First-principles data

MgZnAl4O8 in F-43m, -2% uniaxial strain along [001]
functional: MACE-MPA-0 (machine-learned potential)
atomic volume: 9.7 Å³/atom

TiO2 in P42/nmc
functional: GGA-PBE
remark: doubtful: the cell is unstable against strain in DFT
C11: 230.4 GPa
C12: 345.8 GPa
C13: 62.89 GPa
C33: 131.7 GPa
C44: -105.2 GPa

La2NiO4 in I4/mmm
functional: GGA-PBE
remark: doubtful: it includes the strain energy of another functional's geometry
formation enthalpy: -2.61 eV atom⁻¹

HfMoRu2N2 in P4mm
functional: GGA-PBEsol
calculated band gap: 0.00 eV

B11 TiAg in P4/nmm, +0.75% uniaxial strain along [001]
functional: PET-MAD-S 1.6 (machine-learned potential)
atomic volume: 17.2 Å³/atom
lab value: unstrained TiAg (P4/mmm): volume 17.17 Å³/atom (diffraction)

Cd4SnSiO8 in P2/m, using the Cu4SnSiO8 cell parameters
functional: GGA-PBE
mean distance to the closest neighbouring atom: 1.966 Å

Si9C in Cm
functional: GGA-PBEsol
average distance from the Si site to the atoms in its nearest-neighbour shell: 2.287 Å

InGaO3 in R32
functional: revPBE
formation enthalpy: -1.48 eV atom⁻¹

CdZnSn2O6 in R3, (0001) in-plane biaxial strain of +1%
functional: SevenNet-0 (machine-learned potential)
elastic strain energy: 2.164 meV/atom
avg. in-plane stress (+ = tension): 2.721 GPa

inverse Heusler Mn2CoAl in F-43m, using the Mn2CoSi cell parameters
functional: LDA
remark: doubtful
magnetization M: 0.50 μB per atom
lab value: unstrained Mn2CoAl (F-43m): saturation moment per atom 0.4875 μB (polycrystal, 5 K, SQUID)

Zn3S2Te in I-4m2, (001) in-plane biaxial strain of -4.5%
functional: SevenNet-0 (machine-learned potential)
elastic strain energy: 20.97 meV/atom
avg. in-plane stress (+ = tension): -3.247 GPa

HfSeTe in P3m1
functional: optB88-vdW
remark: doubtful: it includes the strain energy of another functional's geometry
formation enthalpy: -1.15 eV atom⁻¹

Ni3Sn in Fm-3m
functional: GGA-PBE
near-Fermi-level density of states (DOS, window half-width ≈ 0.2 eV): 0.719 states/eV per atom
⟨vF⟩: 4.610 10⁵ m/s

VTaO4 in P-4m2
functional: GGA-PBEsol
density: 8.351 g/cm³
mean distance to the closest neighbouring atom: 1.986 Å
lattice parameter a: 3.429 Å
lattice parameter c: 5.005 Å
mean bond length between the V site and its 4 nearest neighbours: 2.001 Å

ZrNbN2 in P-6m2, (0001) in-plane biaxial strain of -1.5%
functional: GGA-PBE
lowest zone-center optical phonon frequency (negative if imaginary): 163.3 cm⁻¹

SnSiO4 in Cmmm
functional: rigid-ion Morse (force field)
atomic volume: 10.1 Å³/atom

Te in P3121
functional: GGA-PBEsol
remark: doubtful
Voigt–Reuss–Hill shear modulus: 25.40 GPa
Young's modulus (Voigt–Reuss–Hill average): 62.58 GPa
C11: 58.55 GPa
C12: 13.60 GPa
C13: 35.26 GPa
C33: 90.96 GPa
lab value: shear modulus 16.7 GPa (polycrystal, 298 K), Young's modulus 41.2 GPa (A8), C11 32.57 GPa (trigonal, single crystal, 298 K), C12 9 GPa (single crystal, 293 K, ultrasonic), C13 24.5 GPa (single crystal), C33 71 GPa (single crystal)

ordered Mg0.5Zn0.5O in Cm, uniaxially strained by +2.4% along [010]
functional: GGA-PBEsol
atomic volume: 11.9 Å³/atom

BaSrNbTiO6 in Pmmm
functional: GGA-PBEsol
atomic volume: 12.7 Å³/atom

MnBi in P63/mmc, (0001) in-plane biaxial strain of +1.2%
functional: rVV10
magnetization M: 1.73 μB per atom
lab value: unstrained MnBi (NiAs type, P63/mmc): saturation moment per atom 1.98 μB (annealed above 200 C)

Cs2SnI6 double perovskite, uniaxially strained by -2.25% along [111]
functional: PET-OMat-S (machine-learned potential)
elastic strain energy: 0.891 meV/atom
σ (uniaxial, tension positive): -0.276 GPa

Fe2PtNi9 in P4/mmm
functional: TPSS
magnetization M: 0.95 μB per atom

MgSiO3 in C2/m
functional: MACE-MPA-0 (machine-learned potential)
Voigt–Reuss–Hill shear modulus: 80.39 GPa
Young's modulus (Voigt–Reuss–Hill average): 198.2 GPa
Poisson's ratio νH in the Hill approximation: 0.233
polycrystalline longitudinal elastic wave velocity vl: 8.493 km/s
transverse acoustic velocity vT in polycrystalline form: 5.013 km/s
Debye temperature from elastic constants: 757.0 K
lab value: MgSiO3 (Pbca): Poisson's ratio 0.215 (295 K, Voigt-Reuss-Hill average of measured elastic constants); MgSiO3 (bridgmanite, Pnma): transverse speed of sound 6.69 km/s; MgSiO3 (enstatite, Pbca): Debye temperature 734 K (298 K, from elastic constants); MgSiO3 (perovskite (GdFeO3 type), Pnma): shear modulus 184.2 GPa (Hill average); MgSiO3 (perovskite, Pnma): longitudinal speed of sound 10.94 km/s (298 K); MgSiO3 (phase not stated): Young's modulus 90 GPa (ceramic)

Ruddlesden-Popper Ba2PbO4 in I4/mmm, +1.8% shear strain between [001] and [110]
functional: PET-OMAD-S (machine-learned potential)
lowest zone-center optical phonon frequency (negative if imaginary): 60.24 cm⁻¹

W3MoS4Se4 in Pm, uniaxially strained by -0.75% along [010]
functional: HSE06@PBE
calculated lowest direct band-gap energy E_dir: 1.640 eV

GaSe, 2D slab
functional: GGA-PBEsol
remark: without LO-TO splitting
ω_max(Γ): 313 cm⁻¹

CdI2-type VTe2
functional: GGA-PBE
remark: doubtful
⟨vF⟩: 3.236 10⁵ m/s

CaHf2O5 in Cmcm, (001) in-plane biaxial strain of +0.75%
functional: LDA
elastic strain energy: 1.425 meV/atom
avg. in-plane stress (+ = tension): 2.392 GPa

In2Ga2SSe3 in P3m1, (0001) in-plane biaxial strain of -1%
functional: optB88-vdW
calculated lowest direct band-gap energy E_dir: 0.549 eV

Cs2NaCoF6 in Fm-3m, uniaxially strained by -1.5% along [111]
functional: r²SCAN
remark: doubtful: the average over energy may be far from the value at the Fermi level itself, and can even change the other way
near-Fermi-level density of states (DOS, window half-width ≈ 0.2 eV): 0.760 states/eV per atom

Sn5Ge4Si in R3m
functional: SevenNet-l3i5 (machine-learned potential)
C44: 14.91 GPa

BiRuLa2O6 in R3
functional: r²SCAN
magnetization M: 0.10 μB per atom